HSE06 run on tetragonal Au1 La1 Pt1 Si2 (space group P4/nmm, tetragonal), (1 0 0) facet, 10.8 Å film finished: calculated Eg = 0.00 eV
HSE06+D3 run on NbOBr2 (space group C2), sheet, 1 layer finished: calculated Eg = 1.94 eV
HSE06 run on triclinic Al8 Fe9 In4 (space group P1, triclinic) finished: calculated Eg = 0.00 eV
HISS run on Co3 Ru2, (100)-cut slab, about 11 Å thick ({211} on the underlying cubic axes), with Fe for the outermost Ru finished: calculated Eg = 0.00 eV
GW (G₀W₀@PBE) run on tetragonal C2 Ge1 Sn1 (space group P-4m2, tetragonal) finished: calculated Eg = 1.76 eV
BEEF-vdW run on Mg2Pt3Pd8 (space group P-1) finished: calculated Eg = 0.00 eV
r²SCAN+rVV10 run on CsK2OsO4 (space group I-4m2), (100) surface, 16.0 Å film (remark: doubtful: the gap is so narrow that the bands may be crossed or inverted) finished: calculated Eg = 0.11 eV
HISS+SOC run on PdTeO3 (space group P21/m), sheet, 1 layer finished: calculated Eg = 3.67 eV
HSEsol run on Cu2 Pt1, (001)-cut slab, about 11 Å thick finished: calculated Eg = 0.00 eV
DD-r²SCANH run on cubic Be3 Mg1 Po4 (space group P-43m, cubic) finished: calculated Eg = 2.35 eV
r²SCAN+SOC run on Au3AgSn3 (space group R-3), (0001) surface, 11.5 Å film finished: calculated Eg = 0.00 eV
r2SCAN run on tetragonal Rh4 Sb1 Zn3 (space group I4/mmm, tetragonal), (1 0 0) facet, 8.6 Å film finished: calculated Eg = 0.00 eV
HSE06 run on trigonal Cu1 Pd2 Sc3 (space group P-3m1, trigonal), (10-10) facet, 4.0 Å film finished: calculated Eg = 0.00 eV
HSE06 run on tetragonal Mn1 Rh3 Zr4 (space group P4/mmm, tetragonal) finished: calculated Eg = 0.00 eV
optB86b-vdW run on ScBiS3 (space group P21/m), (100) surface, 12.2 Å film finished: calculated Eg = 0.77 eV
PBEsol run on monoclinic Au1 In2 Pd8 (space group C2/m, monoclinic), (1 1 0) facet, 7.7 Å film finished: calculated Eg = 0.00 eV
AM05 run on SrCa2Al, (110) film, about 8 Å thick (on the ordered crystal's own axes), with La for the outermost Ca finished: calculated Eg = 0.00 eV
HSE06 run on tetragonal Ba2 Ca1 Sr1 (space group P4mm, tetragonal) finished: calculated Eg = 0.00 eV
rVV10 run on triclinic As2 F12 Mn1 (space group P-1, triclinic), 2D form, 1 layer finished: calculated Eg = 1.56 eV
HSE06 run on triclinic Cu2 F12 Si1 Sn1 (space group P-1, triclinic) (remark: doubtful: the cells may differ in a second way, such as a distortion that only some of them made, so their differences needn't come from the stated change) finished: calculated Eg = 3.99 eV
HSE06 run on Ti4Nb4Rh (space group I4/mmm), (100) surface, 9.6 Å film finished: calculated Eg = 0.00 eV
HISS run on orthorhombic Ca1 La2 Pd1 Pt2 Sn3 (space group Amm2, orthorhombic) finished: calculated Eg = 0.00 eV
GAM run on orthorhombic Ge1 K1 N1 O1 (space group Pca2₁, orthorhombic), (1 0 0) facet, 8.6 Å film finished: calculated Eg = 2.23 eV
r2SCAN run on tetragonal Hf1 Pd4 Zn5 (space group P4/mmm, tetragonal), (1 0 1) facet, 12.1 Å film finished: calculated Eg = 0.00 eV
HSE06 run on orthorhombic Pd3 Se2 (space group Cmcm, orthorhombic) finished: calculated Eg = 0.00 eV
GW (G₀W₀@r²SCAN) run on tetragonal Ba4 Br1 Sb1 Te2 (space group I4/mmm, tetragonal), (1 0 0) facet, 3.4 Å film finished: calculated Eg = 2.79 eV
HSE06 run on α-Na₂UO₄, (1 0 0) facet, 14.2 Å film finished: calculated Eg = 3.60 eV
HSE06 run on cubic Ge1 Mg1 Pd1 Pt1 (space group F-43m, cubic) finished: calculated Eg = 0.00 eV
HISS run on CoCu (space group R-3m), (10-11) surface, 6.4 Å film finished: calculated Eg = 0.00 eV
HSE06 run on cubic Ba2 Ca1 O6 W1 (space group Fm-3m, cubic), (1 1 0) facet, 11.8 Å film finished: calculated Eg = 3.97 eV; vs measured: bulk Ba2 Ca1 O6 W1 (I4/m): optical gap = 3.6 eV (at room temperature, from the onset of optical absorption)
PBEsol run on monoclinic Au2 In3 P2 Sb3 (space group C2/m, monoclinic) finished: calculated Eg = 0.00 eV
PBEsol run on tetragonal Al4 Ga1 N5 (space group I-4, tetragonal) finished: calculated Eg = 3.25 eV